Within DFT (PBEsol), Fe2CoNi2 (#166) (-1.5% (0001) biaxial strain) is found to have a lattice parameter a of 2.425 Å, a unit cell dimension c of 30.84 Å, a density of 9.135 g/cm³, a mean nearest-neighbor separation of 2.425 Å, a minimum first-shell distance around Fe of 2.425 Å and a longest Fe–neighbour distance in the first coordination sphere of 2.562 Å.
Zr2Nb3C2N3 (#160) (-1% (11-20) biaxial strain) was studied in DFT-LDA, where its D(E) averaged from about 0.2 eV below to about 0.2 eV above EF equals 0.335 states/eV per atom.
Within r²SCAN+rVV10, CaPbZr2O6 (#25) (remark: doubtful) is found to have an electron effective mass of 0.85 m0.
In2GaAlN4 (#111) was studied in DFT (PBE), where its ΘD (elastic) equals 497.4 K.
YInGa2O6 (#164) was studied in DFT (PBEsol) (remark: doubtful), where its theoretical minimum vertical band gap equals 2.200 eV.
Within DFT (PBEsol), CrMoN2 (#194) (ε_biax = +3.6% in the (0001) plane, all other strains zero) is found to have a D(E) averaged from about 0.2 eV below to about 0.2 eV above EF of 0.687 states/eV per atom, a strain energy per atom of 54.14 meV atom⁻¹ and an average in-plane normal stress (+ tensile, − compressive) of 25.28 GPa.
Within PET-OMat-S (machine-learned potential), Ti5CN4 (#166) is found to have a cell volume per atom of 9.7 A^3/atom.
SrAl2Si2 (#164) was studied in PBE+D3(BJ), where its theoretical electronic band gap equals 0.00 eV.
Ti2Si2MoC5 (R3m) was studied in PET-MAD-S 1.6 (machine-learned potential), where its cell volume per atom equals 11.9 A^3/atom.
HfTi3O8 (#65) (-0.5% (001) biaxial strain) was studied in DFT (PBEsol), where its longest Ti–neighbour distance in the first coordination sphere equals 2.000 Å and its perpendicular strain ε⊥ along the (001) normal equals 0.329 %.
Within EAM (force field), CuFe2Co2Ni7 (#115) (under +3.38% shear between [110] and [001]) is found to have a strain energy per atom of 4.496 meV atom⁻¹ and a shearing stress (τ) of 3.811 GPa.
rock-salt MgS (#225) was studied in DFT (PBE), where its cell volume per atom equals 17.8 A^3/atom. Experimentally, it has a volume of 17.61 Å³/atom (diffraction).
Ni2GeBi (#38) was studied in DFT (PBE), where its cell volume per atom equals 17.2 A^3/atom.
Within WC, PbSrTi2O6 (#99) (+1.5% [110] uniaxial strain) is found to have a hole conductivity effective mass (directional harmonic mean) of 1.481 m0, a strain energy per atom of 2.166 meV atom⁻¹ and a uniaxial stress (tension positive) of 3.853 GPa.
Within SCAN, Co4GeSi3 (#146) (-2.25% (0001) biaxial strain) is found to have a theoretical electronic band gap of 0.00 eV.
Within PBE+D3(BJ), SnZnO2 (#6) is found to have a lattice parameter a of 4.780 Å, a b-axis length of 3.376 Å, a unit cell dimension c of 11.07 Å, a density of 6.036 g/cm³, a mean nearest-neighbor separation of 2.073 Å and a lattice parameter β (conventional cell) of 93.30 deg.
A sheet of In2TeSe was studied in DFT (PBEsol), where its electron effective mass equals 0.17 m0.
Mn3ISn2N (#160) was studied in DFT (PBEsol), where its cell volume per atom equals 16.1 A^3/atom.
Mo3Ag (#221) was studied in DFT (PBEsol), where its ΘD (elastic) equals 404.2 K.
AuSn4 (#68) was studied in vdW-DF-C09, where its formation enthalpy equals -0.11 eV/atom. Experimentally, AuSn4 (η, Aea2) has a formation enthalpy of -38.7 kJ/mol (273 K).
Within DFT-LDA, PbSiGe2 (#216) (remark: doubtful: it includes the strain energy of another functional's geometry) is found to have an E − E(P-4m2 ordering) of 20.11 meV atom⁻¹.
Within DFT (PBEsol), cubic CdS (#216) is found to have a theoretical minimum vertical band gap of 0.998 eV. Experimentally, it has a band gap of 2.5 eV (cubic, direct).
Within r2SCAN meta-GGA, Cu (Fm-3m) is found to have a compression modulus of 161 GPa. In the lab, it shows a bulk modulus of 140 GPa (293 K, soft).
Within DFT (PBEsol), Na2Mg5Sn3 (#139) (+2.25% (001) biaxial strain) is found to have a lattice parameter a of 4.762 Å, a unit cell dimension c of 22.82 Å, a density of 3.361 g/cm³, a mean nearest-neighbor separation of 2.979 Å, a minimum first-shell distance around Mg of 2.860 Å and a longest Mg–neighbour distance in the first coordination sphere of 3.538 Å.
L12 WCo3 was studied in r2SCAN meta-GGA, where its D(E) averaged from about 0.2 eV below to about 0.2 eV above EF equals 0.344 states/eV per atom, its Fermi velocity averaged over the Fermi surface equals 3.320 10⁵ m/s, its spin polarization around the Fermi energy equals -32.40 % and its maximum site-projected spin moment equals 0.458 μB.
Within PET-OMat-S (machine-learned potential), Sr2HfZrO6 (#38) (pressure: 4 GPa) is found to have a cell volume per atom of 14.0 A^3/atom.
OsRhAl2 (#225) was studied in PET-OMat-S (machine-learned potential), where its longitudinal sound speed in the polycrystalline material equals 5.950 km s⁻¹, its aggregate shear-wave velocity VS equals 3.385 km s⁻¹ and its ΘD (elastic) equals 469.1 K.
ZrN (#194) (+0.5% [0001] uniaxial strain) was studied in DFT (PBEsol), where its cell volume per atom equals 12.3 A^3/atom. When unstrained ZrN (Fm-3m) is measured, the volume is 11.99 Å³/atom (diffraction).
Within HSE06 hybrid DFT, cubic perovskite BaZrO3 (pressure: 4 GPa) is found to have a theoretical minimum vertical band gap of 5.031 eV. In experiments on BaZrO3 (cubic perovskite, Pm-3m) at ambient pressure, the smallest direct gap is 5.3 eV (Γ-Γ).
Within DFT (PBEsol), HfSi3O8 (#42) (pressure: 1.5 GPa) is found to have a lattice parameter a of 5.447 Å, a b-axis length of 12.89 Å, a unit cell dimension c of 13.78 Å, a density of 2.683 g/cm³, a mean nearest-neighbor separation of 1.636 Å and a minimum first-shell distance around Si of 1.607 Å.
Within optB88-vdW, NaYAsBr (#123) (-1% (001) biaxial strain) is found to have a theoretical electronic band gap of 0.00 eV.
Within DFT (PBE), Ti (Im-3m) is found to have a cell volume per atom of 17.3 A^3/atom. In the lab, it shows a volume of 17.68 Å³/atom (298 K, diffraction).